Calculated properties

ordered Zr₀.₅Hf₀.₅O₂ (space group #59) by SevenNet-l3i5 (machine-learned potential) → atomic volume 11.5 Å3/atom
hafnium silicon telluride (space group #129) by vdW-DF-cx → atomic volume 21.7 Å3/atom [measured: volume = 21.84 Å³/atom (diffraction)]